trigonal TaSi$_{3}$C$_{2}$Ge$_{2}$ (P3m1)
functional: GFN1-xTB (tight binding)
average volume per atom: 15.3 Å³/atom

SrCoOS (Pmmm), at 4 GPa
functional: PET-OMat-S (machine-learned potential)
remark: doubtful: it relaxed to a cell whose proportions differ from the given one's by over 8%
average volume per atom: 17.8 Å³/atom

LiNbO3 (Cmcm)
functional: RPBE
average volume per atom: 14.9 Å³/atom
experiment: LiNbO3 (R3c): volume = 10.62 Å³/atom (293 K, diffraction)

tetragonal SrC$_{2}$ (I4/mmm)
functional: r2SCAN
average volume per atom: 19.0 Å³/atom
experiment: volume = 19.09 Å³/atom (diffraction)

cubic PbZr$_{3}$O$_{4}$F$_{6}$ (Fm-3m), +0.75% biaxial strain parallel to (001)
functional: PBEsol
average volume per atom: 11.7 Å³/atom

orthorhombic TaZr$_{2}$TiSi$_{8}$ (Amm2)
functional: r2SCAN
average volume per atom: 15.6 Å³/atom

cubic TaC
functional: optB88-vdW
average volume per atom: 11.3 Å³/atom
experiment: volume = 11.04 Å³/atom (diffraction)

monoclinic ordered W$_{0.6}$Mo$_{0.4}$C (Cm), +0.75% biaxial strain parallel to (100)
functional: PBEsol
average volume per atom: 10.4 Å³/atom

cinnabar HgTe, +1.5% biaxial strain parallel to (0001)
functional: PBEsol
average volume per atom: 30.3 Å³/atom
experiment: unstrained HgTe (F-43m): volume = 33.70 Å³/atom (diffraction)

ordered Ba0.5Sr0.5HfO3 (#123), ε_biax = -1% in the (100) plane
functional: PBEsol
average volume per atom: 13.8 Å³/atom

rhombohedral ZnCTe$_{2}$ (R3m)
functional: rev-vdW-DF2
average volume per atom: 22.1 Å³/atom

Na2YTe2F (Cmmm)
functional: SevenNet-0 (machine-learned potential)
average volume per atom: 29.3 Å³/atom

gray As
functional: PET-OMat-S (machine-learned potential)
average volume per atom: 22.6 Å³/atom
experiment: volume = 21.52 Å³/atom (299 K, diffraction)

tetragonal ZrAg (P4/mmm)
functional: PBEsol
average volume per atom: 18.9 Å³/atom
experiment: ZrAg (P4/nmm): volume = 19.85 Å³/atom (diffraction)

trigonal YLaAl$_{2}$O$_{6}$ (P-3m1)
functional: SevenNet-l3i5 (machine-learned potential)
average volume per atom: 12.9 Å³/atom

wurtzite CdS (P6$_{3}$mc)
functional: r2SCAN
average volume per atom: 25.5 Å³/atom
experiment: volume = 25.12 Å³/atom (diffraction)

monoclinic Sn$_{6}$SSe$_{2}$Te$_{3}$ (C2/m)
functional: PET-OMAD-S (machine-learned potential)
average volume per atom: 28.1 Å³/atom

tetragonal ordered Zr$_{0.75}$Ti$_{0.25}$O$_{2}$ (I-42m), -0.75% biaxial strain parallel to (001)
functional: PBE
average volume per atom: 11.2 Å³/atom

monoclinic Ti$_{4}$PdNi$_{3}$Si$_{4}$ (Pm)
functional: MACE-MPA-0 (machine-learned potential)
average volume per atom: 13.7 Å³/atom

tetragonal BaPbZrHfO$_{6}$ (I-4)
functional: PBEsol
average volume per atom: 14.2 Å³/atom

InAlPSb (P3m1)
functional: PBEsol
average volume per atom: 27.1 Å³/atom

tetragonal CrN (I4/mmm)
functional: SevenNet-0 (machine-learned potential)
average volume per atom: 9.0 Å³/atom
experiment: CrN (Fm-3m): volume = 8.92 Å³/atom (diffraction)

HfZr2NbS8 (Pmm2)
functional: PBE
average volume per atom: 20.3 Å³/atom

hexagonal NaLiBa$_{2}$As$_{2}$ (P-62m)
functional: PBE+D3(BJ)
average volume per atom: 28.2 Å³/atom